Computed values

formula & space group & theory & calculated E$_{gap}$ [eV] & measured \\
\hline
B$_3$As$_2$P & Cmc2$_1$, no. 36 & hybrid DFT (HSE06) & 1.8 & - \\
HfSi3S8 & P21 & hybrid DFT (HSE06) & 2.4 & - \\
Ba4Ti2O7(O2) & Pmma & hybrid DFT (HSE06) & 3.5 & - \\
rubidium astatide & Pm$\bar{3}$m, no. 221 & hybrid DFT (HSE06) & 3.4 & - \\
Lu$_3$Ba$_4$LiH$_6$O$_6$ & Im$\bar{3}$m, no. 229 & DD-RSH-CAM with spin-orbit coupling & 5.3 & - \\
CuLi$_2$PO$_4$ & Pmn2$_1$, no. 31 & hybrid DFT (HSE06) & 3.6 & - \\
RhZn$_3$Mg$_{12}$Te$_{16}$ & I$\bar{4}$3m, no. 217 & hybrid DFT (HSE06) & 1.7 & - \\
powellite (calcium molybdenum oxide) & - & G0W0 with spin-orbit coupling & 5.7 & band gap = 4.5 eV (tetragonal scheelite, single crystal, optical absorption) \\
Sr2MgCdAs2Se & R3m & r²SCANh & 1.9 & - \\
SnMg$_{25}$Se$_{27}$ & Imm2, no. 44 & r²SCAN+rVV10 & 0.6 & - \\
Ni$_3$CoH$_4$ & Pm$\bar{3}$m, no. 221 & DFT (r2SCAN) & 0.0 & - \\
Si$_5$B$_{11}$C$_5$P$_{11}$ & Pmm2, no. 25 & r²SCAN+rVV10 & 0.8 & - \\
barium orthothiosilicate & P2$_1$/m, no. 11 & DD-r²SCANH with spin-orbit coupling & 4.9 & - \\
GaO & Pbca & DFT (r2SCAN) & 2.4 & - \\
Hf$_2$O$_3$S & P4/nmm, no. 129 & hybrid DFT (HSE06) & 3.1 & - \\
KSbO2 & C2/c & DD-r²SCANH with spin-orbit coupling & 4.0 & - \\
Ca3La5N7 & R3m & DFT (r2SCAN) & 0.0 & - \\
GaMg$_{15}$Te$_{16}$ & C2/m, no. 12 & DFT (r2SCAN) & 2.1 & - \\
rock-salt lead monotelluride & - & hybrid DFT (HSE06) & 1.2 & band gap = 0.31 eV (cubic, 298 K) \\
CoInGa$_2$B$_4$O$_{12}$ & R$\bar{3}$, no. 148 & hybrid DFT (HSE06) & 4.3 & - \\
Ag$_6$Ge$_2$SiS$_9$ & Cc, no. 9 & hybrid DFT (HSE06) & 2.2 & - \\
wurtzite BeSe & P63mc & hybrid DFT (HSE06) & 4.1 & BeSe (F-43m): band gap = 4.2 eV \\
Pt$_2$NiSi$_3$ & P2$_1$2$_1$2$_1$, no. 19 & DFT (r2SCAN) & 0.0 & - \\
Rb2HgCdF6 & I4/m & DFT (r2SCAN) & 2.5 & - \\